Simulation summary

Q: What does DFT-r2SCAN give for orthorhombic Cs2SrI3Cl (space group Immm)?
A: The cell volume per atom is 50.8 A^3/atom.

Q: What does HISS give for MgScSi2 (space group P4/mmm)?
A: The cell volume per atom is 16.8 A^3/atom.

Task: estimate the MACE-MPA-0 (machine-learned potential) result for BaRh2B2 (space group I4/mmm).
Answer: cell volume per atom 18.1 A^3/atom
As measured, BaRh2B2 (I4/mmm) has a volume of 17.24 Å³/atom (diffraction).

Q: What does DFT-PBEsol give for BeHg4Se5 (space group I-4)?
A: The cell volume per atom is 25.8 A^3/atom.

Q: What does PET-MAD-S 1.6 (machine-learned potential) give for orthorhombic Li2PbS3 (space group Imm2)?
A: The cell volume per atom is 23.2 A^3/atom.

Q: What does rVV10 give for beta-HgI2 (under an applied pressure of 2 GPa)?
A: The cell volume per atom is 35.3 A^3/atom.
As measured, HgI2 (Cmc21) at ambient pressure has a volume of 40.75 Å³/atom (diffraction).

Q: What does BEEF-vdW give for Cr2Ni3AuPd2 (space group Fmmm)?
A: The cell volume per atom is 13.9 A^3/atom.

Q: What does PBEsol+D3 give for rhombohedral ordered LiMg0.5Zn0.5H3 (space group R3) (under an applied pressure of 3 GPa)?
A: The cell volume per atom is 8.1 A^3/atom.

Q: What does AM05 give for orthorhombic NbW (space group Cmmm)?
A: The cell volume per atom is 16.4 A^3/atom.

Q: What does r2SCAN+rVV10 give for monoclinic ScClBr2 (space group C2/m)?
A: The cell volume per atom is 29.1 A^3/atom.

Task: estimate the MACE-MPA-0 (machine-learned potential) result for monoclinic MgSnO3 (space group P21/m).
Answer: cell volume per atom 13.6 A^3/atom

Task: estimate the DFT-HSE06 result for orthorhombic PdCu5 (space group Cmmm).
Answer: cell volume per atom 12.5 A^3/atom

Task: estimate the SOGGA result for rhombohedral CsGeBr3 (space group R3m).
Answer: cell volume per atom 32.3 A^3/atom

Task: estimate the MACE-MPA-0 (machine-learned potential) result for tetragonal CuMgZnAlTe4 (space group I-4).
Answer: cell volume per atom 30.3 A^3/atom

Q: What does MACE-MPA-0 (machine-learned potential) give for tetragonal VMnZn (space group I4mm)?
A: The cell volume per atom is 13.0 A^3/atom.

Task: estimate the PET-OMat-S (machine-learned potential) result for orthorhombic ordered SrZn2Al0.5Ga0.5Ge (space group Amm2).
Answer: cell volume per atom 20.9 A^3/atom

Q: What does DFT-HSE06 give for trigonal NiCu3In2 (space group P-3m1)?
A: The cell volume per atom is 14.7 A^3/atom.

Q: What does EAM (force field) give for tetragonal Ti4FeNi (space group P4/mmm)?
A: The cell volume per atom is 15.2 A^3/atom.

Q: What does DFT-r2SCAN give for trigonal B2Al4P5As (space group P3m1)?
A: The cell volume per atom is 18.0 A^3/atom.

Q: What does DFT-PBEsol give for tetragonal Ta2NbWGe2Si6 (space group I4mm)?
A: The cell volume per atom is 14.5 A^3/atom.

Task: estimate the DFT-r2SCAN result for cubic C (space group Fd-3m).
Answer: cell volume per atom 5.6 A^3/atom
As measured, it has a volume of 5.67 Å³/atom (diffraction).

Q: What does DFT-r2SCAN give for hexagonal Zr2CTe (space group P63/mmc)?
A: The cell volume per atom is 18.2 A^3/atom.

Q: What does r2SCANh give for chalcopyrite-type CuPN2?
A: The cell volume per atom is 9.5 A^3/atom.

Q: What does DFT-PBEsol give for orthorhombic ZrSc (space group Pmma) (superlattice, 3/3 stacking)?
A: The cell volume per atom is 23.0 A^3/atom.